First-principles data

chalcopyrite CuAlSe2 (space group I-42d) ((001) plane strained biaxially by +1.5%) was studied in PBEsol, where its strain-induced change in total energy equals 2.270 meV atom⁻¹ and its mean in-plane normal stress in the tension-positive convention equals 1.150 GPa.

In experiments on W0.5Mo0.5S2 (alloy, P63/mmc), the band gap is 1.4 eV (photoluminescence at ambient conditions). Within HSE06@PBE, hexagonal ordered W0.5Mo0.5S2 (space group P-6m2) is found to have a calculated electronic band gap of 1.29 eV.

Within PBE, trigonal Au1 Cu1 Sn2 (space group P-3m1) (remark: doubtful: it includes the strain energy of another functional's geometry) is found to have a formation energy from the elements of -0.03 eV/atom.

Sn2PbSi5 (space group Cmm2) was studied in r2SCAN, where its longest Pb–X distance (X = first-shell neighbor) equals 2.770 Å.

Experimentally, Pt1 Se2 (1T, P-3m1) has a band gap of 0.62 eV (film, bilayer, scanning tunneling spectroscopy). cubic Pt1 Se2 (space group Pa-3) was studied in r2SCAN+rVV10, where its calculated electronic band gap equals 0.00 eV.

Within PBEsol, TaTi3Si4 (space group Pmmm) (+1.6% uniaxial strain along [100], other dimensions held) is found to have an avg. NN distance rNN of 2.605 Å, a minimum first-shell distance around Ti of 2.587 Å and a longest Ti–X distance (X = first-shell neighbor) of 2.890 Å.

Within PBEsol, wurtzite ZnSe (space group P6_3mc) (-0.5% [0001] uniaxial strain) is found to have a strain-induced change in total energy of 0.257 meV atom⁻¹ and a σ_uniaxial (tensile > 0) of -0.435 GPa.

GeC (space group P3m1) (-1.5% biaxial strain in the (0001) plane) was studied in PBEsol0, where its calculated electronic band gap equals 3.53 eV.